First-principles data

According to DFT-PBEsol, hcp Hf has a density of 13.72 g/cc, an average nearest-neighbor distance of 3.094 Å, a cell parameter a of 3.159 Å, a cell length c of 4.998 Å and a ⟨d$_{NN}$⟩ (Hf site, 12-fold coordination) of 3.126 Å. Measurements on it find a density of 13.3 g/cm³ (hcp, 298 K) and a = 3.188, c = 5.042 Å (hexagonal, 293 K). According to DFT-PBEsol, WCr$_3$ [Fm$\bar{3}$m] has a density of 11.41 g/cc, an average nearest-neighbor distance of 2.523 Å, a cell parameter a of 5.826 Å, an average distance between Cr and its 8 nearest neighbours of 2.523 Å and an average distance between W and its 8 nearest neighbours of 2.523 Å. At the DFT-PBEsol level, 3C-SiC (+1.6% [110] uniaxial strain) shows a density of 3.170 g/cc, an average nearest-neighbor distance of 1.891 Å, a distance from silicon to the closest atom in its first coordination shell of 1.891 Å, a largest Si–ligand distance in the first coordination shell of 1.903 Å and an average transverse strain of -0.259 %. In the lab, unstrained SiC (3C, F-43m) shows a density of 3.21 g/cm³. At the DFT-PBEsol level, rocksalt BaS (under biaxial strain of +1% in the (001) plane) shows a density of 4.339 g/cc, an average nearest-neighbor distance of 3.161 Å, a distance from sulfur to the closest atom in its first coordination shell of 3.161 Å, a largest S–ligand distance in the first coordination shell of 3.202 Å and an ε$_⊥$ (normal to the (001) plane) of -0.315 %. Measurements on unstrained BaS (Fm-3m) find a density of 4.25 g/cm³. According to DFT-PBEsol, Sr$_3$BaF$_8$ [Pm$\bar{3}$m] has a density of 4.554 g/cc, an average nearest-neighbor distance of 2.524 Å, a cell parameter a of 5.861 Å, an average distance between Sr and its 8 nearest neighbours of 2.516 Å and an average distance between Ba and its 8 nearest neighbours of 2.606 Å. At the DFT-PBEsol level, δ-Pd2Al3 [P-3m1] shows a density of 6.185 g/cc, an average nearest-neighbor distance of 2.532 Å, a cell parameter a of 4.200 Å, a cell length c of 5.163 Å and a ⟨d$_{NN}$⟩ (Pd site, 11-fold coordination) of 2.678 Å. Experiment gives it a density of 6.132 g/cm³ (X-ray) and a = 4.22, c = 5.15 Å (Ni2Al3 type (D5_13), hexagonal, X-ray diffraction). At the DFT-PBEsol level, antifluorite Rb$_2$S shows a density of 2.977 g/cc, an average nearest-neighbor distance of 3.326 Å, a cell parameter a of 7.680 Å and a ⟨d$_{NN}$⟩ (Rb site, 4-fold coordination) of 3.326 Å. When it is measured, the density is 2.9 g/cm³ and a = 7.65 Å. At the DFT-PBEsol level, rhombohedral GeSe [R3m] shows a density of 5.780 g/cc, an average nearest-neighbor distance of 2.665 Å, a cell parameter a of 3.915 Å, a cell length c of 9.842 Å and a ⟨d$_{NN}$⟩ (Se site, 6-fold coordination) of 2.799 Å. As measured, it has c = 10.01 Å (powder XRD). As measured, GeSe (Pnma) has a density of 5.6 g/cm³. According to DFT-PBEsol, BAlP$_2$ [P$\bar{4}$m2] has a density of 2.646 g/cc, an average nearest-neighbor distance of 2.137 Å, a cell parameter a of 3.476 Å, a cell length c of 10.36 Å and a ⟨d$_{NN}$⟩ (B site, 4-fold coordination) of 2.045 Å. According to DFT-PBEsol, InScN$_2$ [P4/mmm] (m/n superlattice, m = 1, n = 1) has a density of 6.548 g/cc, an average nearest-neighbor distance of 2.275 Å, a cell parameter a of 3.217 Å, a cell length c of 4.602 Å, an average distance between Sc and its 6 nearest neighbours of 2.283 Å and an average distance between In and its 6 nearest neighbours of 2.283 Å. According to DFT-PBEsol, CuMo [P4/nmm] has a density of 9.692 g/cc, an average nearest-neighbor distance of 2.552 Å, a cell parameter a of 3.156 Å, a cell length c of 5.488 Å and a ⟨d$_{NN}$⟩ (Mo site, 14-fold coordination) of 2.806 Å. At the DFT-PBEsol level, Ca$_4$Te$_3$S [Pm$\bar{3}$m] shows a density of 4.082 g/cc, an average nearest-neighbor distance of 3.081 Å, a cell parameter a of 6.162 Å, an average distance between S and its 6 nearest neighbours of 3.081 Å and an average distance between Te and its 6 nearest neighbours of 3.081 Å. According to DFT-PBEsol, SnCr$_3$ [Pm$\bar{3}$n] has a density of 8.613 g/cc, an average nearest-neighbor distance of 2.436 Å, a cell parameter a of 4.731 Å and a ⟨d$_{NN}$⟩ (Sn site, 12-fold coordination) of 2.645 Å. According to DFT-PBEsol, cubic BN (under biaxial strain of -3% in the (001) plane) has a density of 3.682 g/cc, an average nearest-neighbor distance of 1.538 Å, a distance from boron to the closest atom in its first coordination shell of 1.538 Å, a largest B–ligand distance in the first coordination shell of 1.538 Å and an ε$_⊥$ (normal to the (001) plane) of 1.361 %. In experiments on unstrained BN (cubic, zincblende, F-43m), the density is 3.48 g/cm³ (theoretical density). At the DFT-PBEsol level, TaHfC$_2$ [P4/nmm] shows a density of 13.81 g/cc, an average nearest-neighbor distance of 2.217 Å, a cell parameter a of 3.196 Å, a cell length c of 9.028 Å and a ⟨d$_{NN}$⟩ (Ta site, 6-fold coordination) of 2.243 Å. Experiment gives Ta0.5Hf0.5C (alloy, rock salt, Fm-3m) a density of 13.6 g/cm³ (X-ray diffraction). According to DFT-PBEsol, NbRuN [P4/nmm] has a density of 9.274 g/cc, an average nearest-neighbor distance of 2.035 Å, a cell parameter a of 2.973 Å, a cell length c of 8.425 Å and a ⟨d$_{NN}$⟩ (Ru site, 5-fold coordination) of 2.136 Å.